CdBrCl [I4/m, #87] / r²SCAN+rVV10 / formation energy -1.21 eV/atom
ScBa₂O₃I [P4/nmm, #129] / HSE06+D3 / formation energy -3.08 eV/atom
Pt2Ag4Au3 [P-3m1] / r²SCAN+rVV10 / formation energy -0.04 eV/atom
Al₂Tc₂GeSi [Pc, #7] / r2SCAN / formation energy -0.53 eV/atom
GaLaBaO₄ [P2₁2₁2₁, #19] / r2SCAN / formation energy -2.99 eV/atom
Ir₃MgB₄ [P6₃/m, #176] / r2SCAN / formation energy -0.34 eV/atom
SnZr₂ [I4/mmm, #139] / r2SCAN / formation energy -0.53 eV/atom
MoSbAs [C2/m, #12] / r2SCAN / formation energy -0.14 eV/atom
InRuTh [Pnma, #62] / r2SCAN / formation energy -0.55 eV/atom
AlGaO₃ [Pna2₁, #33] / r2SCAN / formation energy -2.67 eV/atom
3R-molybdenum diselenide / optB86b-vdW / formation energy -0.68 eV/atom [experiment: MoSe2 (P63/mmc): formation enthalpy -234.2 kJ/mol (powder, 298.15 K, fluorine-combustion calorimetry)]
TiRh3 [Pm-3m] / r2SCAN / formation energy -0.67 eV/atom
BaHfB₂O₆ [R3̄c, #167] / r2SCAN / formation energy -3.21 eV/atom
tetragonal thorium diarsenide / PBE / formation energy -1.05 eV/atom
ThY₂Te₃ [Immm, #71] / r²SCAN+rVV10 / formation energy -1.40 eV/atom
GaBe₄AsTe₄ [Pmn2₁, #31] / r²SCAN+rVV10 / formation energy -0.45 eV/atom
ZnAl2Te4 [I-4] / PBEsol / formation energy -0.41 eV/atom
PtIrKSb₂ [I4̄m2, #119] / r²SCAN+rVV10 / formation energy -0.35 eV/atom
PtLu₃TeI₂ [R3m, #160] / optB86b-vdW / formation energy -1.20 eV/atom
Be₄Zr₃H [Imm2, #44] / r2SCAN / formation energy -0.24 eV/atom
Cd₂Au₂Np [C2/m, #12] / r2SCAN / formation energy -0.39 eV/atom
C15 Os₂Ce / PBE / formation energy -0.21 eV/atom
YNpMg2Ni8 [R3m] / r2SCAN / formation energy -0.31 eV/atom
Zr2TeO6 [C2/c] / r²SCAN+rVV10 / formation energy -2.71 eV/atom